{"compound": "Pt₂Hf₂Se₇S", "system": "atomically thin sheet", "method": "PET-MAD-S 1.6+D3(BJ) (machine-learned potential)", "E_form [eV atom⁻¹]": -0.90}
{"compound": "NiPtGe₂", "space_group": "Pmc2₁", "method": "GGA-PBE", "DOS within ~0.2 eV of EF [states/eV per atom]": 0.266}
{"compound": "Mg₃CaH₈", "space_group": "Immm", "system": "gallium at the magnesium position (site 1 of 2), 1/6 substitution", "method": "WC", "theoretical ε(lowest unoccupied) − ε(highest occupied) [eV]": 0.000}
{"compound": "Cd₂PbS₃", "space_group": "Imm2", "method": "PET-MAD-S 1.6 (machine-learned potential)", "E_form [eV atom⁻¹]": -0.69}
{"compound": "CdMgSe₂", "space_group": "R3m", "method": "HSE06@PBE", "theoretical direct band gap [eV]": 2.136}
{"compound": "Zn5SeTe4", "space_group": "Imm2", "system": "(100) surface, 8.5 Å film", "method": "GGA-PBEsol", "mean nearest-neighbor separation [Å]": 2.513, "height difference between the highest and lowest nuclei in the film [Å]": 6.887, "shortest interatomic distance [Å]": 2.386}
{"compound": "boron nitride", "space_group": "P6̄m2", "method": "HSE", "theoretical largest spacing between adjacent energy levels near the Fermi level [eV]": 5.667, "theoretical ε(lowest unoccupied) − ε(highest occupied) [eV]": 5.667, "lab value": "optical gap 6.04 eV (deep-UV cryogenic micro-photoluminescence of the exciton)"}
{"compound": "CdI2-type hafnium(IV) selenide", "system": "atomically thin sheet, 2-layer", "method": "rVV10", "electron affinity [eV]": 5.12}
{"compound": "Ga₃In₂ScN₆", "space_group": "Cm", "method": "rev-vdW-DF2", "electron effective mass [m0]": 0.14}
{"compound": "AlBN₂", "space_group": "Pmc2₁", "system": "neutral hydrogen in an interstitial position, 64-site supercell, all Δμ = 0 relative to the elemental phases", "method": "LDA", "remark": "doubtful: it includes the strain energy of another functional's geometry", "formation enthalpy [eV]": 2.97}
{"compound": "(001)-oriented magnesium monoxide surface", "system": "6.3 Å thick layer", "method": "PET-OMAD-S (machine-learned potential)", "E_surf [J m⁻²]": 0.99, "lab value": "surface energy 1.15 J/m² ((001) face, extrapolated to 0 K)"}
{"compound": "MgZnO2", "space_group": "P-4m2", "method": "PBEsol+U", "theoretical band gap [eV]": 2.20, "lab value": "Mg0.5Zn0.5O (alloy): band gap 4.5 eV (film, metastable solid solution)"}
{"compound": "BiSbTe₃", "system": "atomically thin sheet", "method": "GGA-PBE", "theoretical largest spacing between adjacent energy levels near the Fermi level [eV]": 0.778, "theoretical ε(lowest unoccupied) − ε(highest occupied) [eV]": 0.778}
{"compound": "Bi2Sb2SeTe5", "space_group": "Pm", "system": "sheet, 1 layer", "method": "PBE+D3(BJ)", "theoretical direct band gap [eV]": 0.994}
{"compound": "Zn₃Mg₂S₅", "space_group": "Cm", "system": "neutral magnesium antisite on the zinc site (site 3 of 3), periodic cell with 30 atoms", "method": "HSE06@PBE", "theoretical largest spacing between adjacent energy levels near the Fermi level [eV]": 3.727, "theoretical ε(lowest unoccupied) − ε(highest occupied) [eV]": 3.727}
{"compound": "Fe₂LaP₂", "system": "thin film exposing the (101) face, ≈7-Å-thick layer with the outermost P substituted by Bi, indices in the ordered crystal's lattice basis", "method": "GGA-PBEsol", "net magnetic moment μ [μB/atom]": 0.70}
{"compound": "Cu₂Zn₃Ca", "space_group": "Cmmm", "method": "LDA", "DOS within ~0.4 eV of EF [states/eV per atom]": 0.395}
{"compound": "AlInPAs", "space_group": "Cc", "method": "GGA-PBEsol", "volume per atom [Å³ per atom]": 24.0}
{"compound": "cobalt monotelluride", "space_group": "P6₃/mmc", "system": "iron at the cobalt position, x_Fe = 12.5%", "method": "GGA-PBEsol", "remark": "doubtful", "unit-cell parameter a [Å]": 3.843, "unit-cell parameter c [Å]": 5.216, "⟨d⟩ from the doped site to its 8 NNs [Å]": 2.581, "lattice volume change on a per-atom basis [%]": -0.186}
{"compound": "Zn₂MgO₃", "space_group": "Cm", "system": "neutral zinc vacancy (site 2 of 4), periodic cell with 36 atoms", "method": "GGA-PBE", "theoretical largest spacing between adjacent energy levels near the Fermi level [eV]": 1.651, "theoretical ε(lowest unoccupied) − ε(highest occupied) [eV]": 0.000, "lab value": "Zn2MgO3 (alloy, P63mc): band gap 3.99 eV (film, optical transmission)"}
{"compound": "CoFe₂Mn₂", "space_group": "Cm", "method": "MEAM (force field)", "Voigt–Reuss–Hill shear modulus [GPa]": 52.98, "Young's modulus E in the Hill approximation [GPa]": 143.8, "VRH Poisson's ratio": 0.357, "polycrystalline P-wave velocity [km/s]": 5.490, "polycrystalline shear wave velocity [km/s]": 2.592, "elastic Debye temperature θD [K]": 381.3}
{"compound": "costibite CoSbS", "space_group": "Pmn21", "method": "GGA-PBEsol", "remark": "doubtful", "DOS within ~0.2 eV of EF [states/eV per atom]": 0.172}
{"compound": "WSe2", "system": "Br substituting for Se in a sheet, 1 in 24", "method": "PET-OMAD-S (machine-learned potential)", "energy of substitution [eV]": 0.84}
{"compound": "vanadium(IV) oxide(R)", "system": "(100) surface, 4.6 Å thick layer", "method": "GGA-PBEsol", "DOS within ~0.2 eV of EF [states/eV per atom]": 0.417, "electron spin polarization in an energy window around EF [%]": 98.57, "largest single-site spin moment (m_max) [Bohr magnetons]": 1.006}